Simulation summary

compound & space group & case & method & remark & result & experiment \\
\hline
WPbS$_{4}$ & I4$_{1}$/a & (001) slab, film thickness 15.5 Å & PBEsol0 & - & ionization potential 6.89 eV & - \\
W$_{2}$Nb$_{2}$S$_{5}$Se$_{3}$ & P3m1 & neutral Vac$_\text{Se}$ (site 1 of 3), 36 atoms/cell & PBE+D3(BJ) & - & average displacement of first-nearest-neighbor atoms away from the defect site 0.151 Å; largest displacement magnitude among host-lattice atoms 0.397 Å & - \\
CaCdSn4Cu2O8 & I4mm & - & LDA & doubtful: it includes the strain energy of another functional's geometry & E$_{mix}$ (ref. CaSn$_{2}$CuO$_{4}$ and CdSn$_{2}$CuO$_{4}$, both P4mm) 0.230 meV/atom & - \\
NiCoGeSi & Pmm2 & - & GGA-PBEsol & - & near-Fermi-level density of states (DOS, window half-width ≈ 0.2 eV) 0.515 states/eV per atom; mean Fermi velocity ⟨v$_{F}$⟩ 3.182 10⁵ m/s & - \\
SiSn & P3m1 & - & GGA-PBEsol & - & near-Fermi-level density of states (DOS, window half-width ≈ 0.4 eV) 0.122 states/eV per atom & - \\
MoWGeSi$_{3}$ & Amm2 & (010) slab, film thickness 9.1 Å & LDA & doubtful: it includes the strain energy of another functional's geometry & γ$_{surf}$ 2.39 J/m² & - \\
Ga$_{2}$S$_{2}$Se & Imm2 & - & PBEsol+D3(BJ) & - & calculated E$_{g}$ 0.40 eV & - \\
In$_{3}$AsP$_{2}$ & P4mm & - & GGA-PBE & - & near-Fermi-level density of states (DOS, window half-width ≈ 0.4 eV) 0.382 states/eV per atom & - \\
GaTeCl & Pnnm & neutral H$_\text{i}$, 24 atoms/cell & revPBE+D3(BJ) & - & calculated largest spacing between adjacent energy levels near the Fermi level 1.501 eV; calculated ε(lowest unoccupied) − ε(highest occupied) 0.000 eV & - \\
SnIn$_{3}$Au$_{2}$ & R-3m & - & r²SCAN & - & lattice parameter along the a axis 4.670 Å; unit-cell parameter c 45.80 Å & - \\
Ni$_{3}$O$_{4}$ & I4$_{1}$/amd & Cl$_\text{O}$, 1 of 16 replaced & GGA-PBEsol & doubtful & near-Fermi-level density of states (DOS, window half-width ≈ 0.4 eV) 0.537 states/eV per atom; spin polarization around the Fermi energy 69.34 %; total magnetization of the cell 0.992 Bohr magnetons; highest spin magnetic moment among all atomic sites 1.129 Bohr magnetons & - \\
Nb$_{3}$TaAsP$_{3}$ & Cm & (010) slab, film thickness 6.7 Å & r²SCAN & - & work function φ 4.82 eV & - \\
ZrAl3 & C2/m & Cd substituting for Al (site 3 of 3), 1 in 24 & GGA-PBE & - & near-Fermi-level density of states (DOS, window half-width ≈ 0.4 eV) 0.277 states/eV per atom & - \\
AlMgB$_{4}$ & Immm & (100) slab, film thickness 7.6 Å & GGA-PBEsol & - & near-Fermi-level density of states (DOS, window half-width ≈ 0.2 eV) 0.285 states/eV per atom & - \\
Sn$_{3}$S$_{4}$Se$_{2}$ & C2/m & isolated sheet, 1-layer & r2SCAN+D3(BJ) & - & ionization potential 6.45 eV & - \\
AlCuCo & I4mm & (110) slab, film thickness 10.0 Å & r²SCAN & - & work function φ 4.79 eV & - \\
cuprite-type silver oxide & - & (111) slab, film thickness 8.1 Å & PET-OMat-S+D3(BJ) (machine-learned potential) & - & γ$_{surf}$ 0.74 J/m² & - \\
η-Sn$_{4}$Au & Ccce & (001) slab, film thickness 13.0 Å & GGA-PBEsol & doubtful & near-Fermi-level density of states (DOS, window half-width ≈ 0.2 eV) 0.479 states/eV per atom & - \\
hexagonal CsMgCl3 & P63/mmc & (11-20) surface, 11.2 Å film & GGA-PBEsol & - & electron affinity (EA) 1.73 eV & - \\
MoWSe$_{4}$ & C2/m & isolated sheet, number of layers: 2 & r2SCAN+D3(BJ) & - & harmonic average of the effective mass of holes over crystal directions 1.277 m_0 & - \\
PdSeS & Pca2$_{1}$ & (100) slab, film thickness 11.5 Å & GGA-PBEsol & - & average nearest-neighbor distance 2.277 Å; slab thickness between the outermost nuclei 10.36 Å; shortest nearest-neighbor distance 2.225 Å & - \\
chalcopyrite zinc germanium arsenide & I-42d & neutral Vac$_\text{Zn}$, 32-atom supercell, elemental reference states & r2SCAN+D3(BJ) & doubtful: it includes the strain energy of another functional's geometry & defect formation enthalpy ΔH$_{f}$ 2.81 eV & - \\
CdI2-type magnesium iodide & - & isolated sheet, number of layers: 2 & PBE+D3(BJ) & - & cleavage energy 0.22 J/m² & - \\
ZrCeO$_{2}$S$_{2}$ & R3m & isolated sheet, 1-layer & GGA-PBE & doubtful & ionization potential 7.47 eV & - \\
orthorhombic barium titanate & - & - & PBE0 & - & calculated largest spacing between adjacent energy levels near the Fermi level 4.295 eV; calculated ε(lowest unoccupied) − ε(highest occupied) 4.295 eV & BaTiO3 (P4mm): band gap 3.2 eV (undoped) \\
211 MAX phase AlTi$_{2}$C & - & (10-10) slab, film thickness 13.3 Å & GGA-PBE & - & γ$_{surf}$ 2.58 J/m² & - \\
hcp copper & P6$_{3}$/mmc & - & GGA-PBEsol & - & volume 11.5 Å³/atom & Cu (Fm-3m): volume 11.81 Å³/atom (diffraction) \\
WMoPb$_{2}$O$_{8}$ & I-4 & - & WC & doubtful: it includes the strain energy of another functional's geometry & E$_{mix}$ (ref. PbWO$_{4}$ and PbMoO$_{4}$, both I41/a) 0.209 meV/atom & - \\
zinc silicon nitride & P3m1 & Sb$_\text{Si}$, (0001) biaxial strain ε$_{∥}$ = +1.2% (ordered-cell indexing), 1 of 9 sublattice sites & SevenNet-l3i5 (machine-learned potential) & - & substitutional energy 3.06 eV & - \\
NiO$_{8}$ICl & R3 & isolated sheet, 1-layer & r²SCAN & doubtful: it includes the strain energy of another functional's geometry & formation energy -0.18 eV per atom & - \\
GaInAg$_{2}$Se$_{4}$ & I-4 & (100) slab, film thickness 6.0 Å & HSE06@PBE & - & calculated E$_{g}$ 1.54 eV & bulk AgGa0.5In0.5Se2 (alloy, I-42d): band gap 1.4 eV (optical transmission edge) \\
Pb$_{6}$Sn$_{2}$Se$_{5}$Te$_{2}$S & Pm & - & PET-OMat-S (machine-learned potential) & - & volume 31.1 Å³/atom & - \\